Crystal; Symmetry; System; experimental value; Functional; Remark; Result
orthorhombic cadmium indium selenide; Fmm2; Sn on the In site (site 2 of 2), 1 in every 8 substituted; -; DFT (r2SCAN); -; "unit cell dimension a 8.304 angstrom; b 8.298 angstrom; unit cell dimension c 24.01 angstrom; ⟨dNN⟩ (dopant site, 4-fold coordination) 2.697 angstrom; lattice volume change on a per-atom basis 1.060 %"
orthorhombic Ti₂Ru; Cmcm; -; -; DFT (r2SCAN); -; DOS near EF (about ±0.2 eV) 0.728 states/eV per atom
trigonal Zn₂Al₃; P3̄m1; Ni on the Al site (next to 6 Al and 6 Zn), 1 in every 21 substituted; -; MS-PBEl; -; DOS near EF (about ±0.4 eV) 0.394 states/eV per atom
monoclinic BaMo₂WSe₃; P2₁/m; -; -; DFT (PBEsol); -; "DOS near EF (about ±0.4 eV) 0.466 states/eV per atom; enthalpy of mixing ΔH_mix from the P63/m end members BaMo₃Se₃ and BaW₃Se₃ -1.877 meV per atom"
rhombohedral tungsten disulphide; -; free-standing 2D crystal, 1-layer; WS2 (R3m): optical gap = 1.95 eV (film, 1 layer, 295 K, micro-photoluminescence peak); GW (G0W0@r²SCAN); -; theoretical band gap Eg 2.88 eV
HfIrGa5; P4/mmm; Ge substituting for Ga (12-fold site), 10% Ge; -; DFT (PBEsol); -; DOS near EF (about ±0.4 eV) 0.368 states/eV per atom
hexagonal CaHg₂; P6/mmm; -; -; DFT (r2SCAN); -; "DOS near EF (about ±0.2 eV) 0.440 states/eV per atom; average electron speed at the Fermi level 6.389 10⁵ m/s"
triclinic In₂GaPAs₂; P1; Si on the P site, 1 in every 6 substituted; -; hybrid DFT (HSE06); -; "theoretical largest gap near EF 0.802 eV; theoretical energy separation between the highest filled and lowest empty states 0.000 eV"
wadsleyite (Mg2SiO4); Imma; Bi substituting for Si, 1 in 4; -; DFT (r2SCAN); -; "total spin moment ms of the cell 1 μB; max. atomic spin moment ms 0.270 μB"
Zr4NiS8; C2/m; neutral S vacancy (site 3 of 3), 26-atom cell; -; r²SCAN+rVV10; -; DOS near EF (about ±0.4 eV) 0.401 states/eV per atom
tetragonal NbVB; I4/mmm; (001) face, 19.5 Å slab; -; DFT (PBEsol); -; workfunction 3.73 eV
La4Sc4Ge4CN; Cmmm; -; -; DFT (r2SCAN); -; atomic volume 22.6 Å3/atom
tetragonal Sc₂GaSn₃; I4₁/amd; (001) face, 7.5 Å slab; -; DFT (r2SCAN); -; "average nearest-neighbor distance 2.962 angstrom; slab thickness between the outermost nuclei 5.628 angstrom; min. internuclear distance 2.938 angstrom"
Nb3Cr5N4; P4mm; V substituting for Cr (site 2 of 5), 1 in 20; -; DFT (r2SCAN); doubtful; "DOS near EF (about ±0.4 eV) 0.313 states/eV per atom; spin polarisation of the electronic states near the Fermi level -13.97 %; total spin moment ms of the cell 5.991 μB; max. atomic spin moment ms 2.496 μB"
orthorhombic Rh₄ScSn₇; Immm; dopants close together; -; DFT (r2SCAN); -; shortest Sc–Sc distance 3.526 angstrom
Zr2AlC; R-3m; (11-20) surface, 6.6 Å film; -; HSEsol; -; theoretical band gap Eg 0.00 eV